{"compound": "AcAgOS", "space_group": "P4/nmm", "method": "vdW-DF-cx", "volume per atom [Å3/atom]": 19.3}
{"compound": "CuYTe2", "space_group": "I-42d", "method": "HISS", "volume per atom [Å3/atom]": 33.7}
{"compound": "Mg3S2Se", "space_group": "Cc", "method": "HSE06", "volume per atom [Å3/atom]": 23.9}
{"compound": "HfSn3SSe7", "space_group": "P3m1", "system": "+2.4% (0001) biaxial strain", "method": "LDA", "volume per atom [Å3/atom]": 24.4}
{"compound": "VMn3Ge2C2", "space_group": "P3m1", "method": "SevenNet-l3i5 (machine-learned potential)", "volume per atom [Å3/atom]": 11.3}
{"compound": "Pt5GaP", "space_group": "P4/mmm", "system": "uniaxially strained by -3% along [110]", "method": "rev-vdW-DF2", "volume per atom [Å3/atom]": 15.1}
{"compound": "Lu2ZnC", "space_group": "P63/mmc", "method": "PET-OMat-S (machine-learned potential)", "volume per atom [Å3/atom]": 19.7}
{"compound": "Rb2In2PbSn", "space_group": "P4mm", "method": "HSE06", "volume per atom [Å3/atom]": 37.0}
{"compound": "ZrVN", "space_group": "P3m1", "method": "MACE-MPA-0 (machine-learned potential)", "volume per atom [Å3/atom]": 13.3}
{"compound": "HgCd4SSe4", "space_group": "R3m", "method": "r2SCAN", "volume per atom [Å3/atom]": 28.3}
{"compound": "ordered Mg0.4Cd0.2Zn0.4Te", "space_group": "I-4m2", "method": "LDA", "volume per atom [Å3/atom]": 30.8}
{"compound": "YCu2Ge2", "space_group": "I4/mmm", "method": "PBEsol", "volume per atom [Å3/atom]": 16.3}
{"compound": "Cu2ZnGeS3Te", "space_group": "Cm", "method": "GAM", "volume per atom [Å3/atom]": 22.2}
{"compound": "2H-WSe2", "space_group": "P63/mmc", "method": "r2SCAN+D3(BJ)-ATM", "volume per atom [Å3/atom]": 20.8, "experimental value": "volume 20.15 Å³/atom (diffraction)"}
{"compound": "Sr4As", "space_group": "Pm-3m", "method": "SevenNet-0 (machine-learned potential)", "volume per atom [Å3/atom]": 48.2}
{"compound": "Cu4As", "space_group": "I4/m", "method": "SOGGA11", "volume per atom [Å3/atom]": 13.6}
{"compound": "InAl2PSb2", "space_group": "Imm2", "method": "GAM", "volume per atom [Å3/atom]": 29.1}
{"compound": "InNbO4", "space_group": "I41md", "method": "PBEsol", "volume per atom [Å3/atom]": 12.3, "experimental value": "InNbO4 (P2/c): volume 11.96 Å³/atom (diffraction)"}
{"compound": "InGa4AlNP5", "space_group": "Cm", "method": "PET-MAD-S 1.6 (machine-learned potential)", "volume per atom [Å3/atom]": 19.4}
{"compound": "Ti2ZrC", "space_group": "P63/mmc", "method": "OFR2", "volume per atom [Å3/atom]": 15.4}
{"compound": "AuPS2", "space_group": "Cm", "system": "+1.6% uniaxial strain along [001]", "method": "r2SCAN+D3(BJ)", "volume per atom [Å3/atom]": 21.8}
{"compound": "SrRuIrGa2", "space_group": "I-4m2", "method": "HSE06", "volume per atom [Å3/atom]": 19.6}
{"compound": "HfCu3S4", "space_group": "P-43m", "method": "HSE06", "volume per atom [Å3/atom]": 22.5}
{"compound": "BiSb3S4Se2", "space_group": "Cm", "method": "optPBE-vdW", "volume per atom [Å3/atom]": 27.2}